{"compound": "IrGaFe2O6", "space_group": "R3", "method": "DFT (r2SCAN)", "E_f [eV/atom]": -1.5}
{"compound": "C3H6S4", "space_group": "P1", "method": "r²SCAN+D4", "atomic volume [Å^3/atom]": 14}
{"compound": "Co3NiN", "space_group": "Pm-3m", "method": "DFT (r2SCAN)", "magnetic moment [μ_B/atom]": 1.1}
{"compound": "AlLiSiS4", "space_group": "Pc", "method": "DFT (r2SCAN)", "clamped-ion permittivity ε∞ computed with the r2SCAN functional": 4.27}
{"compound": "MnPTe3", "space_group": "R-3", "method": "r²SCAN+rVV10", "magnetic moment [μ_B/atom]": 0.0}
{"compound": "Ni3LiO4", "space_group": "Cmmm", "system": "element: Li", "method": "r²SCAN+U", "average Li binding energy [eV/atom]": 3.44, "V_avg for 100% Li extraction [V]": 3.44, "relative volume increase over the lattice with all lithium extracted [%]": 1.6, "energy above the convex hull of competing phases for the host emptied of all lithium [meV per atom]": -3, "mean Li extraction potential from full to zero Li content [V]": 3.44}
{"compound": "yellow-phase RbSnI3", "space_group": "Pnma", "method": "r²SCAN+rVV10", "volumetric mass density [g/cm^3]": 4.71, "decomposition energy ΔEd (compound minus competing phases) [meV per atom]": -15, "cohesive energy [eV/atom]": 2.76}
{"compound": "UBe", "space_group": "Cmcm", "method": "DFT (r2SCAN)", "atomic volume [Å^3/atom]": 15}
{"compound": "CuInTe2", "space_group": "I-42d", "method": "HSEsol", "E_f [eV/atom]": -0.4, "measured": "formation enthalpy = -107.1 kJ/mol"}
{"compound": "NbMnBr6", "space_group": "P-31m", "method": "r²SCAN+U+rVV10", "remark": "the magnetic order is undecided", "largest atom-resolved magnetic moment [Bohr magnetons]": 4.48, "Js [T]": 0.20, "energy advantage of parallel spin alignment over the best alternative arrangement [meV per magnetic atom]": 0.3}
{"compound": "CsHgCl", "space_group": "P63/mmc", "method": "hybrid DFT (HSE06)", "computed band-gap energy [eV]": 2.7}
{"compound": "ScCoSi3", "space_group": "Cmmm", "method": "DFT (r2SCAN)", "E_f [eV/atom]": -0.6}
{"compound": "LiCo4Se4", "space_group": "Pmm2", "method": "DFT (r2SCAN)", "atomic volume [Å^3/atom]": 19}
{"compound": "Li2GeF6", "space_group": "P-31m", "method": "r²SCAN+rVV10", "magnetic moment [μ_B/atom]": 0.0}
{"compound": "MgRb2F4", "space_group": "Fd-3m", "method": "DFT (r2SCAN)", "magnetic moment [μ_B/atom]": 0.0}
{"compound": "erbium trichloride", "space_group": "R-3c", "method": "DFT (r2SCAN)", "E_f [eV/atom]": -2.6, "measured": "ErCl3 (monoclinic, C2/m): formation enthalpy = -992.4 kJ/mol (298 K)"}
{"compound": "P3N3Cl3F3", "space_group": "Cmc21", "method": "r²SCAN+D4", "atomic volume [Å^3/atom]": 18}
{"compound": "Fe5Li3O8", "space_group": "C2/m", "system": "start: HSE06", "method": "DFT (HSE06)", "HSE06 starting-point band gap for G0W0 [eV]": 0.68}
{"compound": "selenious anhydride", "space_group": "Ama2", "method": "DFT (r2SCAN)", "atomic volume [Å^3/atom]": 15, "measured": "SeO2 (P42/mbc): volume = 14.58 Å³/atom (139 K, diffraction)"}
{"compound": "H3BOF4", "space_group": "Cc", "method": "DFT-PBE", "E_f [eV/atom]": -2.0}
{"compound": "titanous fluoride", "space_group": "C2/c", "method": "r²SCAN+U", "current spin polarization along the optimal direction [%]": 0.0, "max. AM spin splitting [eV]": 0.00, "avg. altermagnetic splitting ΔE_avg [eV]": 0.000, "energy of the lowest non-altermagnetic order relative to the lowest altermagnetic order [meV per magnetic atom]": -11.3}
{"compound": "SnCl2", "space_group": "P31m", "method": "optB86b-vdW", "volumetric mass density [g/cm^3]": 4.06, "measured": "SnCl2 (orthorhombic, Pnma): density = 3.9 g/cm³"}
{"compound": "Li2TiVO5", "space_group": "P4/nmm", "method": "r²SCAN+U", "atomic volume [Å^3/atom]": 11}
{"compound": "Ti4H5", "space_group": "P-42m", "method": "DFT (r2SCAN)", "atomic volume [Å^3/atom]": 9}